First-principles data

Task: estimate the HISS result for Cu2Ga2SSeTe2 (space group C2, #5).
Answer: compression modulus 63 GPa

Task: estimate the HSE06+D3(BJ) result for Al2Ge4O11 (space group P-1, #2).
Answer: enthalpy of formation -2.11 eV per atom

Task: estimate the r2SCAN+rVV10 result for AlBaPdSi2 (space group I-4m2, #119).
Answer: enthalpy of formation -0.57 eV per atom

Task: estimate the DFT (PBEsol) result for Zr3N2 (space group R-3m).
Answer: enthalpy of formation -1.58 eV per atom

Q: What does optB88-vdW+U give for Ge3OsSm (space group I4mm, #107) (keeping the LaOsGe3 lattice)?
A: The electronic density of states near the Fermi level (within about 0.2 eV) is 0.948 states/eV per atom, the spin polarisation in the vicinity of the Fermi level is 48.98 % and the highest spin magnetic moment among all atomic sites is 5.623 Bohr magnetons.

Task: estimate the r2SCAN meta-GGA result for γ-Ge3N4 (space group Fd-3m) (+2% uniaxial strain along [001]).
Answer: volume per atom 10.0 A^3/atom

Q: What does MS2 give for AuGaTi (space group F-43m, #216) ((001) plane strained biaxially by -2.4%)?
A: The E_strain is 10.13 meV per atom and the average of the two in-plane principal stresses (tension taken as positive) is -3.445 GPa.

Task: estimate the r2SCAN meta-GGA result for InNi3Sn2 (space group Cmmm, #65).
Answer: electronic density of states near the Fermi level (within about 0.4 eV) 0.396 states/eV per atom

Q: What does OFR2 give for MoN3V2 (space group R32, #155)?
A: The computed band gap is 0.00 eV.

In experiments on PtV (P4/mmm), the volume is 14.08 Å³/atom (diffraction).
Task: estimate the mBEEF result for B19 PtV.
Answer: volume per atom 13.7 A^3/atom

Task: estimate the HSE06 hybrid DFT result for Pt4Mg3In5 (space group P-43m).
Answer: volume per atom 21.4 A^3/atom

Task: estimate the HSE06 hybrid DFT result for BeP2Si (space group Pna21, #33).
Answer: computed Eg^dir 2.049 eV